First-principles data

W5HfSi9 (Fmm2) by PET-OMat-S (machine-learned potential) -> formation energy -0.22 eV per atom
monoclinic carborundum (Cm, no. 8) by GGA-PBEsol -> calculated band gap 0.00 eV [lab value: SiC (4H, P63mc): band gap = 3.26 eV (below 5 K)]
tetragonal GeCO4 (P4/nbm, no. 125), cell parameters taken from PbCO4 by LDA -> calculated band gap 0.00 eV
monoclinic RbMnF4 (P21/c, no. 14) by r²SCAN -> largest spin moment on one atom 3.780 μB [lab value: ordered moment = 2.97 μB (for Mn, 1.5 K, neutron powder diffraction)]
cubic CuZr (Pm-3m, no. 221) by GGA-PBEsol -> formation energy -0.11 eV per atom
Li5SbO (F-43m) by GGA-PBE -> calculated smallest direct gap 0.708 eV
orthorhombic Mg3ZnO4 (Cmmm, no. 65), +1.2% (001) biaxial strain by rigid-ion Morse (force field) -> volume 9.6 Å³ per atom
monoclinic SnPtS4 (C2/m, no. 12) by PET-OMat-S+D3(BJ) (machine-learned potential) -> lowest optical phonon at the zone centre (negative if imaginary) 47.12 cm⁻¹
orthorhombic TiNbGe2 (Pmm2, no. 25), cell parameters taken from TiVGe2 by WC -> calculated band gap 0.00 eV
rhombohedral InGa6P2Sb5 (R3m, no. 160) by GGA-PBEsol -> formation energy -0.11 eV per atom
rhombohedral RuCoNi2Al4 (R-3m, no. 166), +1.6% (0001) biaxial strain by GGA-PBE -> density of states within about 0.2 eV of the Fermi level 0.469 states/eV per atom, spin polarisation near the Fermi level 11.13 %, largest spin moment on one atom 0.796 μB, energy relative to the unstrained cell 6.812 meV/atom, mean in-plane stress, positive in tension 5.566 GPa
tetragonal Ti2CuAl (P4/mmm, no. 123), +1% (001) biaxial strain, out-of-plane dimension fixed by LDA -> calculated band gap 0.00 eV